Simulation summary

Experimentally, GaS (3-layer polytype, R3m) has a band gap of 2.53 eV (nanostructure, optical). According to HSE06+D3(BJ), GaS (R3m) (+1.5% biaxial strain in the (0001) plane) has a computed bandgap energy of 2.23 eV.
At the rVV10 level, trigonal Zr₂SnPtS₈ (No. 156) shows an elastic constant C33 of 38.80 GPa, an elastic constant C44 of 11.50 GPa and a Poisson's ratio (Voigt–Reuss–Hill average) of 0.248.
At the r²SCAN level, orthorhombic In₄PAsSb₂ (No. 25) (under 3 GPa pressure) shows a lowest zone-centre optic mode frequency (negative when imaginary) of 30.48 1/cm.
According to vdW-DF-C09, orthorhombic TlLiCu₂Br₄ (No. 23) has an electron effective mass m* of 0.82 mₑ.
According to PET-OMat-S+D3(BJ) (machine-learned potential), tetragonal Sc₂InN₃ (No. 139) has an orientation-averaged phonon thermal conductivity at 300 K of 16.28 W m-1 K-1, a κ_L (⊥ c, 300 K) of 18.69 W m-1 K-1 and a lattice thermal conductivity (κ_xx + κ_yy + κ_zz)/3 at 300 K with one isotope per element of 16.30 W m-1 K-1.
According to HSEsol, CaZr2Pt2 (I4/mmm) has a N(E) within ~0.2 eV of E_F of 0.360 states/eV per atom.
According to r²SCAN, monoclinic cobalt diarsenide (+0.5% uniaxial deformation along [010]) (remark: without LO-TO splitting) has a highest phonon wavenumber at q = 0 (without LO–TO splitting) of 321 1/cm.
According to r²SCAN, ZnPb3Te4 (P-43m) has a maximum zone-centre vibrational frequency of the computational cell of 131.9 1/cm.
At the HSE06+D3(BJ) level, trigonal HfZr₂S₄Se₂ (No. 164) shows a computed bandgap energy of 1.10 eV.
At the r2SCAN0 level, dinickel orthosilicate spinel (+3% (111) biaxial strain, out-of-plane dimension fixed) shows a total magnetic moment per atom of 0.57 μB per atom.
At the HSEsol level, monoclinic Hf₂H₄Se₃S (No. 8) shows a computed bandgap energy of 1.28 eV.
According to PBEsol, Ga4PAs2Sb (P-42m) (remark: without LO-TO splitting) has a highest phonon wavenumber at q = 0 (without LO–TO splitting) of 325 1/cm.
At the optB88-vdW level, rhombohedral Mn₂FeMoO₆ (No. 146) (remark: doubtful) shows a total magnetic moment per atom of 0.96 μB per atom.
According to HSE06, cubic Cs₂NaZnF₆ (No. 225) (remark: doubtful: the average over energy may be far from the value at the Fermi level itself, and can even change the other way) has a N(E) within ~0.2 eV of E_F of 0.850 states/eV per atom.
According to r2SCAN+rVV10, tetragonal Ni₅PTe₂ (No. 139) has a V/N of 16.0 Å³ per atom.
At the PBEsol level, SiGe (P63mc) (+1% biaxial strain in the (10-10) plane) shows a total energy per atom referenced to zero strain of 2.431 meV/atom and a half-trace of the in-plane stress tensor (compression negative) of 1.807 GPa.
According to AM05, cubic ordered Zn₀.₂₅Cd₀.₇₅Te (No. 215) (remark: doubtful: it includes the strain energy of another functional's geometry) has a mixing energy relative to CdTe and ZnTe in the F-43m structure of 7.301 meV/atom.
According to HSE06+BSE, Mg6GeO8 (Fm-3m) (-1.5% biaxial strain in the (001) plane) has a refractive index at 589 nm including excitonic effects of 1.815.
At the RPA@r2SCAN level, monoclinic SrH₂PbO₂Br₂ (No. 8) shows a ΔE_f of -1.71 eV atom⁻¹.
According to r2SCAN+rVV10, BaCaCuGa (R3m) has a ΔE_f of -0.25 eV atom⁻¹.
At the r²SCAN level, triclinic BaBO₃ (No. 1) (under 3 GPa pressure) shows a lowest zone-centre optic mode frequency (negative when imaginary) of 61.79 1/cm, a mean clamped-ion dielectric constant of 2.941 and a long-wavelength index of refraction (isotropic average) of 1.715.
According to r²SCAN, rhombohedral IrPt₃Rh₄ (No. 166) (under 1.5 GPa pressure) has a lowest zone-centre optic mode frequency (negative when imaginary) of 103.2 1/cm.
At the MEAM (force field) level, CuPt4 (I4/m) (-1.6% biaxial strain in the (001) plane) shows a lowest zone-centre optic mode frequency (negative when imaginary) of 103.3 1/cm.
At the PBEsol level, tetragonal NbIr₂Ga (No. 139) shows an elastic constant C13 of 210.0 GPa, an elastic constant C33 of 418.7 GPa, an elastic constant C44 of 75.50 GPa, a Poisson's ratio (Voigt–Reuss–Hill average) of 0.363, a longitudinal sound speed in the polycrystalline material of 4.965 km s⁻¹ and a polycrystalline transverse sound velocity of 2.305 km s⁻¹.
At the PBEsol level, hexagonal tantalum diarsenide (TaAs₂) (No. 181) shows a ΔE_f of -0.18 eV atom⁻¹.
According to r²SCAN, rhombohedral Ba₂NF (No. 166) has a V/N of 22.9 Å³ per atom.
At the r²SCAN level, hexagonal LaPdSi (No. 187) (+2.4% uniaxial deformation along [1-100]) (remark: without LO-TO splitting) shows a highest phonon wavenumber at q = 0 (without LO–TO splitting) of 293 1/cm.
At the HSE06+D3 level, AgHS (Aem2) (+0.75% biaxial strain in the (100) plane) (remark: without LO-TO splitting) shows a highest phonon wavenumber at q = 0 (without LO–TO splitting) of 2571 1/cm.
At the PET-OMat-S (machine-learned potential) level, trigonal Fe₂Co (No. 164) (-3% isotropic strain within the (0001) plane) shows a total energy per atom referenced to zero strain of 24.95 meV/atom and a half-trace of the in-plane stress tensor (compression negative) of -11.91 GPa.
At the HSE12+SOC level, trigonal caesium zirconium chloride (Cs₂ZrCl₆) (No. 164) (+1.5% [1-100] uniaxial strain, lateral dimensions fixed) shows a lowest zone-centre optic mode frequency (negative when imaginary) of 34.07 1/cm.
According to CAM-B3LYP, orthorhombic Al₂PBi (No. 26) has a computed direct gap E_g,dir of 3.520 eV.
According to SCAN, hexagonal scandium monosulphide (ScS) (No. 194) has a N(E) within ~0.2 eV of E_F of 0.542 states/eV per atom and a ⟨v_F⟩ of 4.335 10⁵ m/s.